DFT results

LDA run on TiSi2-type RuAl₂ (010) surface, 6.0 Å thick finished: computed band gap = 0.00 eV; vs experiment: bulk RuAl2 (Fddd): band gap = 0.3 eV (polycrystal, 95% dense, Arrhenius fit of resistivity above 500 K)
r2SCAN+SOC run on Pb1 Se2 in I4/mcm, #140, substitutional In impurity at the Pb site, sublattice concentration 1/8 finished: computed gap between filled and empty levels = 0.000 eV
r²SCAN run on V8Au in I4/mmm, (110) surface, 12.5 Å film finished: surface energy = 3.22 J/m2
r2SCAN+rVV10 run on CaZn2AlSi in I-4m2 finished: computed band gap = 0.00 eV
PBEsol run on ilmenite-type ZnSiO₃, substitutional Fe impurity at the Zn site, sublattice concentration 1/8 finished: substitution energy = 1.65 eV
HISS run on H1 O1 Se1 Y1 (010) surface in P2₁/m, #11, 13.8 Å thick finished: computed smallest direct gap = 3.845 eV
r²SCAN run on ordered Hf₀.₅Zr₀.₅As₀.₅P₀.₅ in R3m, #160 finished: formation energy = -1.40 eV/atom
r²SCAN run on As2 Mn1 Sc3 Zr3 in P31m, #157, neutral Mn-on-As antisite defect, 27-atom cell, chemical potentials of the pure elements (remark: doubtful: it includes the strain energy of another functional's geometry) finished: formation energy = 2.99 eV
r2SCAN+D3(BJ) run on ordered CuInSe₀.₂₅S₁.₇₅ in Imm2, #44 (remark: doubtful: it includes the strain energy of another functional's geometry) finished: formation energy = -0.67 eV/atom
MACE-MPA-0 (machine-learned potential) run on Co7 Ge6 Zr4 in Im3̄m, #229, neutral Ge-on-Co antisite defect (6-fold site), 34-atom cell, chemical potentials of the pure elements finished: formation energy = 2.55 eV
PBEsol run on Cu4 Ni1 Pt5 (110) surface in P4/mmm, #123, 3.8 Å thick finished: net magnetic moment = 0.16 μB/atom
vdW-DF3-opt1 run on Cu3 In2 in P3̄m1, #164 (remark: doubtful: it includes the strain energy of another functional's geometry) finished: formation energy = 0.04 eV/atom
PBEsol+DMFT run on Al1 B2, (101̄1)-oriented film, about 10 Å thick, with manganese in place of the outermost aluminum finished: largest lasting moment of a d shell in the paramagnet = 3.034 μB, largest instantaneous moment of a d shell = 3.321 μB
r²SCAN run on Ni1 Ru2 Sc3 in P4/mmm, #123, substitutional Fe impurity at the Ni site, sublattice concentration 1/4 finished: lattice constant a = 3.222 Å, lattice constant c = 9.370 Å, mean distance from the doped site to its 14 nearest neighbours = 2.950 Å, change in volume per atom = 0.990 %
PBEsol+DMFT run on Mn1 S1 in Cmc2₁, #36 finished: largest lasting moment of a d shell in the paramagnet = 4.713 μB, largest instantaneous moment of a d shell = 4.743 μB
LDA run on La2 O2 Pd1 in I4/mmm, #139 finished: hole mass (harmonic mean over directions) = 0.211 m_e
PBEsol run on AgSn5 in Cmmm, (010) surface, 14.7 Å film (remark: doubtful) finished: density of states within about 0.2 eV of the Fermi level = 0.518 states/eV per atom
OFR2 run on Ag1 Mg3 Pt12 in P4/mmm, #123, neutral vacant Pt site (site 2 of 5), 32-atom supercell finished: density of states within about 0.4 eV of the Fermi level = 0.775 states/eV per atom
HSE06 run on Au1 Cu1 Zr1 in P6̄m2, #187, substitutional Cd impurity at the Cu site, sublattice concentration 1/12 finished: density of states within about 0.4 eV of the Fermi level = 0.497 states/eV per atom
AM05 run on ordered Na₀.₆₂₅Li₀.₃₇₅ in Im3̄m, #229, substitutional Hf impurity at the Na site (next to 8 Na), sublattice concentration 1/20 (remark: doubtful: it includes the strain energy of another functional's geometry) finished: substitution energy = 3.58 eV
MS0 run on Ge2 Ti2 V1 in P4/mbm, #127, neutral Ge-on-vanadium antisite defect, 30-atom cell, chemical potentials of the pure elements (remark: doubtful: it includes the strain energy of another functional's geometry) finished: formation energy = 1.60 eV
HSE06 run on HfCoSi in Pnma, (010) surface, 7.6 Å film (remark: doubtful: it includes the strain energy of another functional's geometry) finished: surface energy = 2.70 J/m2
r2SCAN+SOC run on Al5 Cu1 Ru4 in P4/m, #83 (remark: doubtful: it includes the strain energy of another functional's geometry) finished: formation energy = -0.72 eV/atom
r²SCAN run on Cu3PtCo4O8 in R-3m finished: energy of mixing from PtCoO2 and CuCoO2 in the R-3m structure = 30.99 meV/atom